Computed values

According to r2SCAN+U, MnSi2B2O8 in P321 has a density of 3.30 g/cm³ and an E_compound − E_competing phases of 42 meV atom⁻¹.
At the HSE level, Rb3TaS6 in P21 shows a computed energy gap of 0.00 eV.
At the r²SCAN level, ZrNiAg2 in P21/m shows a density of 8.88 g/cm³, an E_compound − E_competing phases of 25 meV atom⁻¹, a cohesive energy per atom of 4.22 eV/atom and a density of states at the Fermi level of 0.42 per eV per atom.
At the r²SCAN level, the (111) surface of MgNiPd2 in P4/mmm shows a surface energy of 1.41 J m-2.
At the optB86b-vdW level, CO2 in P42/mnm shows a mean atomic volume of 14.5 Å3/atom. When CO2 (Pa-3) is measured, the volume is 14.82 Å³/atom (150 K, diffraction).
According to r²SCAN, YTi4N5 in R-3m has a density of 5.64 g/cm³, an E_compound − E_competing phases of 79 meV atom⁻¹, a cohesive energy per atom of 6.55 eV/atom and a density of states at the Fermi level of 0.39 per eV per atom.
At the r²SCAN level, W7Ge3 in P4/nmm (no spin) shows a mean atomic volume of 15.5 Å3/atom.
At the r2SCAN+U level, La8Cu8MnO17 in P3m1 shows a mean atomic volume of 17.8 Å3/atom.
According to r²SCAN, HfV6Rh in P4mm has a ΔEf of -0.19 eV/atom.
According to HSE, Na6WO6 in R-3 has a computed energy gap of 4.49 eV.
At the r²SCAN level, Re9Os9B2 in P-6m2 shows a density of 20.90 g/cm³, an E_compound − E_competing phases of 33 meV atom⁻¹, a cohesive energy per atom of 7.68 eV/atom and a density of states at the Fermi level of 0.50 per eV per atom.
According to HSE, NaBaAlWO6 in P63mc has a computed minimum vertical gap between the valence and conduction bands of 3.86 eV.
According to AMSET (on r2SCAN's bands), In13P11S3 in Cc has a μe in the photovoltaic cell of 946.7 cm2/V·s and a hole mobility (μh) of the cell's absorber of 16.0 cm2/V·s.
At the r2SCAN+U level, ZrTiVO6 in Pmn21 shows a density of 5.04 g/cm³ and an E_compound − E_competing phases of 7 meV atom⁻¹.
According to r²SCAN, the (211) surface of Nb2V4InSn in P4/mmm has an E_vac − EF of 3.85 eV.
At the r²SCAN level, Ba2PF in Pnma shows a ΔEf of -2.34 eV/atom.
At the r²SCAN level, CaBi2SiO6 in P1 shows a mean atomic volume of 14.4 Å3/atom.
According to PET-MAD, harmonic, on a structure that the potential relaxed and DFT didn't, LaHfNbO5 in Pca21 has a wavenumber of the lowest-lying q = 0 optical phonon computed with an ML potential (negative for an unstable mode) of 15 cm^-1, an ω_max(Γ) (MLIP, no LO-TO splitting) of 749 cm^-1, a lowest vibrational wavenumber among modes that double the unit cell (machine-learned force field, negative when imaginary) of 7 cm^-1, a frequency of the most unstable phonon mode with a machine-learned interatomic potential (negative, or 0 if all modes are stable) of 0 cm^-1, a phonon ω_max (MLIP) of 753 cm^-1 and a ⟨ωph⟩ (ML potential) of 330 cm^-1.
According to r2SCAN+rVV10, CuGe2Sb2 in P-3m1 has a density of 6.28 g/cm³, an E_compound − E_competing phases of 125 meV atom⁻¹, a cohesive energy per atom of 3.44 eV/atom and a density of states at the Fermi level of 0.34 per eV per atom.
At the r2SCAN+rVV10 level, GeTa2Te6 in C2/m shows a ΔEf of -0.21 eV/atom.
According to r²SCAN, V3CoGaN in P213 has a density of 7.30 g/cm³, a cohesive energy per atom of 5.11 eV/atom and a density of states at the Fermi level of 0.547 per eV per atom.
According to r2SCAN+rVV10, Ru2AgP3 in Pm has a mean atomic volume of 14.7 Å3/atom.
According to r²SCAN, Ca3AlAs3 in P63/m has a magnetic moment of 0.00 μB per atom.
At the r2SCAN+U level, YCo(BO3)2 in P2/c shows a ΔEf of -2.48 eV/atom.